Simulation summary

PBEsol gives SnCuAg2 (Pmm2) (uniaxial [001] strain of +1%) an average volume per atom of 16.9 Å³ per atom.

GFN1-xTB (tight binding) predicts that Ni4CoSi10 (R-3m) (uniaxial [0001] strain of +0.75%) has an average volume per atom of 14.7 Å³ per atom.

CHGNet 0.3.0 (machine-learned potential) predicts that Al2ScLaO6 (I-42m) has an average volume per atom of 10.4 Å³ per atom.

rigid-ion Morse (force field) gives Sn3GeO8 (Immm) (uniaxial [010] strain of +1.5%) an average volume per atom of 11.4 Å³ per atom.

PBE+D3 gives ZnGeN2 (R3m) an average volume per atom of 11.9 Å³ per atom. Experimentally, ZnGeN2 (Pna21) has a volume of 11.40 Å³/atom (diffraction).

LDA gives AgPtRu2 (P3m1) (at a pressure of 12 GPa) an average volume per atom of 13.7 Å³ per atom.

PBEsol gives AlIn5P4As2 (Cm) an average volume per atom of 25.3 Å³ per atom.

EAM (force field) gives Ni3Co4Fe7 (P4/mmm) (uniaxial [001] strain of -2.25%) an average volume per atom of 11.4 Å³ per atom.

LAK predicts that Pt3NaB (P6/mmm) has an average volume per atom of 15.3 Å³ per atom. Experimentally, Pt3NaB (P6/mmm) has a volume of 14.67 Å³/atom (diffraction).

MACE-MPA-0 (machine-learned potential) predicts that Sn2ScCuO6 (R3) has an average volume per atom of 12.5 Å³ per atom.

r2SCAN gives Sn2Ge3Si3 (Cm) an average volume per atom of 24.5 Å³ per atom.

SevenNet-0 (machine-learned potential) gives zinc-blende CdSe (F-43m) an average volume per atom of 30.0 Å³ per atom. When CdSe (P63mc) is measured, the volume is 28.05 Å³/atom (diffraction).

Stillinger-Weber (force field) gives ZnHgSTe (P3m1) (at a pressure of 1.5 GPa) an average volume per atom of 25.5 Å³ per atom.

revTPSS gives altaite (PbTe) an average volume per atom of 34.2 Å³ per atom. As measured, it has a volume of 33.60 Å³/atom (diffraction).

PBE gives TiO2 (P6_222) an average volume per atom of 20.0 Å³ per atom. Measurements on TiO2 (P42/mnm) find a volume of 10.41 Å³/atom (diffraction).

PBE predicts that Cu6SbAsS8 (Pm) (+1.2% isotropic strain within the (100) plane) has an average volume per atom of 19.7 Å³ per atom.